First-principles data

When Sr2MnGaO5 (space group No. 123) is calculated with r2SCAN+U, the volume per atom is 12.7 Å3/atom. Experimentally, Sr2MnGaO5 (Ima2) has a volume of 13.39 Å³/atom (diffraction).

We ran r2SCAN meta-GGA on LaCd2 (space group No. 191) and found that its volume per atom is 26.9 Å3/atom.

We ran DFT (PBE) on CaAuSn (space group No. 44) and found that its volume per atom is 24.6 Å3/atom. Measurements on CaAuSn (Pnma) find a volume of 23.54 Å³/atom (diffraction).

We ran r2SCAN meta-GGA on EuAl2H8 (space group No. 12) and found that its volume per atom is 12.2 Å3/atom.